DFT results

Experimentally, SnSb2Te4 (R-3m) has a volume of 31.94 Å³/atom (diffraction). With rev-vdW-DF2, we obtain for SnSb2Te4 (R-3m, No. 166) a cell volume per atom of 32.6 A^3/atom.
With r2SCAN+rVV10, we obtain for AuAsO4 (C2/c) a cell volume per atom of 14.5 A^3/atom.
With DFT-r2SCAN, we obtain for Tc2VTi (Fm-3m, No. 225) a cell volume per atom of 14.1 A^3/atom.
Experimentally, Na2Y2O7B2 (P21/c) has a volume of 11.49 Å³/atom (diffraction). With DFT-r2SCAN, we obtain for Na2Y2O7B2 (P2_1/c, No. 14) a cell volume per atom of 11.4 A^3/atom.
Calculations on CdAs2 (cadmium diarsenide) (Pna2_1, No. 33) with DFT-r2SCAN yield a cell volume per atom of 27.4 A^3/atom.
With DFT-r2SCAN, we obtain for CdAg4Gd (F-43m, No. 216) a cell volume per atom of 20.1 A^3/atom.
Calculations on Zr2CSb (P6_3/mmc, No. 194) with DFT-r2SCAN yield a cell volume per atom of 18.0 A^3/atom.
With r2SCAN+rVV10, we obtain for BiCaO3 (P2_1/c, No. 14) a cell volume per atom of 14.2 A^3/atom.
With r2SCAN+rVV10, we obtain for Mo2Ta (Fd-3m, No. 227) a cell volume per atom of 16.8 A^3/atom.
Calculations on Ti4BN2 (Cmcm, No. 63) with DFT-r2SCAN yield a cell volume per atom of 11.1 A^3/atom.
In the lab, Na2SiO3 (Cmc21) shows a volume of 12.58 Å³/atom (diffraction). With DFT-r2SCAN, we obtain for Na2SiO3 (Cmc21) a cell volume per atom of 12.7 A^3/atom.
Calculations on Sc2AsS (R-3m, No. 166) with DFT-r2SCAN yield a cell volume per atom of 19.2 A^3/atom.
Calculations on chalcopyrite SnMgAs2 with rev-vdW-DF2 yield a cell volume per atom of 28.1 A^3/atom.
Measurements on Sc2(SO4)3 (R-3c) find a volume of 14.46 Å³/atom (diffraction). Calculations on Sc2(SO4)3 (scandium sulfate) (R-3c, No. 167) with DFT-r2SCAN yield a cell volume per atom of 14.8 A^3/atom.
Experiment gives Bi2Se3O10 (C2/c) a volume of 14.59 Å³/atom (173 K, diffraction). Calculations on Bi2Se3O10 (C2/c, No. 15) with r2SCAN+rVV10 yield a cell volume per atom of 14.5 A^3/atom.
With r2SCAN+rVV10, we obtain for Sn4Au4Rb (P4_2/nmc, No. 137) a cell volume per atom of 25.1 A^3/atom.
Calculations on CuV2O6 (copper metavanadate) (P-1, No. 2) with r2SCANh yield a cell volume per atom of 12.3 A^3/atom.
With r2SCAN+D4, we obtain for ZrHfSeS5 (Pm, No. 6) a cell volume per atom of 21.5 A^3/atom.
Calculations on EuNa2GeS4 (I-42m, No. 121) with DFT-r2SCAN yield a cell volume per atom of 23.7 A^3/atom.
In experiments on IrTe2 (C2), the volume is 23.77 Å³/atom (100 K, diffraction). Calculations on 1T-iridium ditelluride with vdW-DF3-opt2 yield a cell volume per atom of 24.4 A^3/atom.
Calculations on beta-sodium diuranate with DFT-r2SCAN yield a cell volume per atom of 14.6 A^3/atom.
With DFT-r2SCAN, we obtain for In5Co2Zr2Sc2 (P2/m, No. 10) a cell volume per atom of 20.3 A^3/atom.
Calculations on ScAuO2 (P6_3/mmc, No. 194) with DFT-r2SCAN yield a cell volume per atom of 13.8 A^3/atom.
With DFT-r2SCAN, we obtain for ZnPdY (P-62m, No. 189) a cell volume per atom of 19.5 A^3/atom.
With DFT-r2SCAN, we obtain for PaLuSr2O6 (P2_1/c, No. 14) a cell volume per atom of 15.2 A^3/atom.
With DFT-r2SCAN, we obtain for Ir2Sc3 (P-3m1, No. 164) a cell volume per atom of 19.5 A^3/atom.
Calculations on SrSb2 (P2_1/m, No. 11) with r2SCAN+rVV10 yield a cell volume per atom of 31.8 A^3/atom.
With DFT-r2SCAN, we obtain for ordered In0.5Al0.5P (P-4m2, No. 115) a cell volume per atom of 23.0 A^3/atom.
With DFT-r2SCAN, we obtain for SnGa3Ba2 (Fmmm, No. 69) a cell volume per atom of 30.4 A^3/atom.
With DFT-r2SCAN, we obtain for RuInCa2O6 (C2/m, No. 12) a cell volume per atom of 12.3 A^3/atom.
Experimentally, Na2MgSiO4 (Pc) has a volume of 12.65 Å³/atom (diffraction). Calculations on Na2MgSiO4 (Pc) with DFT-HSE06 yield a cell volume per atom of 12.7 A^3/atom.
With DFT-r2SCAN, we obtain for Ga9Co2Dy3 (Immm, No. 71) a cell volume per atom of 17.0 A^3/atom.